According to PET-OMAD-S (machine-learned potential), cubic SrTiO3 (Pm-3m) (remark: without LO-TO splitting) has a highest Γ-point phonon frequency of 520 cm-1. Experiment gives SrTiO3 (Pm-3m) a highest zone-centre phonon of 546.1 cm⁻¹ (cubic perovskite, single crystal, 300 K, FTIR reflectivity).

According to DFT-PBE, Cu₃TeS₃Cl (#160) (-0.8% biaxial strain parallel to (101̄0)) (remark: doubtful) has an ε(0) of 13.

According to DFT-PBEsol, TiSiO4 (C2) (+0.5% biaxial strain in the (001) plane) has an E_strain of 0.393 meV/atom and an average in-plane stress (tensile positive) of 0.787 GPa.

According to MACE-MPA-0 (machine-learned potential), Mo5Co3Pt2 (P4/mmm) has a bulk modulus B of 280 GPa.

According to DFT-PBEsol, Sn₅Ge₇Si₄ (#156) has a volume of 25 Å³ per atom.

According to DFT-PBE, ZrWNi (#74) (↑↓↑↓ spin stacking of (010) planes) has a computed energy gap of 0.0 eV.

According to DFT-r2SCAN, TiRuO₄ (#113) has a C33 of 341.0 GPa and a C44 of 120.2 GPa.

At the DFT-r2SCAN level, Zr₂CN (#166) shows a volume of 13 Å³ per atom.

According to HSE06@PBE, Ga2LuAlO6 (R3) has a computed energy gap of 5.1 eV.

At the DFT-PBEsol level, Fe₂P (#225) shows a volume of 11 Å³ per atom. Experiment gives Fe2P (P-62m) a volume of 11.46 Å³/atom (295 K, diffraction).

According to GFN1-xTB (tight binding), CuAu-ordered GaAlAs₂ (#115) (-1.5% equibiaxial strain in (001), other strain components zero) has an E_strain of 4.608 meV/atom and an average in-plane stress (tensile positive) of -2.238 GPa.

According to DFT-PBEsol, Cd₄S₂TeSe (#115) has a ΔE_f of -0.5 eV/atom.